Formula & Symmetry & System & experimental value & Theory & Remark & Volume per atom [A^3/atom] \\
\hline
ordered Sn$_{0.25}$Si$_{1.25}$Ge$_{0.5}$C & P3m1, trigonal & +1.5% biaxial strain in the (10-10) plane & - & GFN1-xTB (tight binding) & - & 15.3 \\
ZrPtSe$_{4}$ & P$\bar{3}$m1, trigonal & - & - & r2SCAN+rVV10 & - & 23.6 \\
Ga$_{3}$AsSb$_{2}$ & Imm2, orthorhombic & +0.5% uniaxial strain along [010] & - & DFT-PBE & - & 27.9 \\
Mg2SSe & R3m & - & - & DFT-PBE & - & 24.9 \\
BaCuCoF$_{7}$ & C2, monoclinic & - & - & PBE+U & - & 13.8 \\
BaAl$_{2}$TiO$_{6}$ & P4/mmm, tetragonal & - & - & DFT-r2SCAN & - & 10.3 \\
Ga5As4Sb & Cm & -1.5% uniaxial strain along [010] & - & GFN1-xTB (tight binding) & - & 24.8 \\
Sn$_{3}$ZnO$_{4}$ & Pmm2, orthorhombic & -0.75% biaxial strain in the (001) plane & - & PBE+D3(BJ) & - & 17.2 \\
CrGa4 & Immm & - & - & PET-OMat-S (machine-learned potential) & not the ground state & 18.2 \\
ordered Cs$_{0.5}$Li$_{0.5}$TaO$_{3}$ & Fm$\bar{3}$m, cubic & at 2.5 GPa & - & DFT-PBEsol & - & 12.8 \\
LaBO3 & Pnma & at 6 GPa & LaBO3 (Pnma) at ambient pressure: volume 12.52 Å³/atom (diffraction) & SevenNet-0 (machine-learned potential) & - & 11.9 \\
Ga3AlN4 & P3m1 & - & - & DFT-PBEsol & - & 11.2 \\
HfSiC2 & R3m & - & - & DFT-PBEsol & - & 12.9 \\
ordered W$_{0.5}$Mo$_{0.5}$N & R3, rhombohedral & +1.2% biaxial strain in the (11-20) plane & - & MACE-MPA-0 (machine-learned potential) & - & 10.1 \\
Ti$_{3}$Co$_{3}$SiGe$_{2}$ & P$\bar{6}$2c, hexagonal & - & - & DFT-PBE & - & 13.5 \\
BaNb$_{3}$O$_{6}$ & R3m, rhombohedral & +0.5% uniaxial strain along [0001] & unstrained BaNb3O6 (R3m): volume 13.19 Å³/atom (diffraction) & DFT-PBEsol & - & 12.2 \\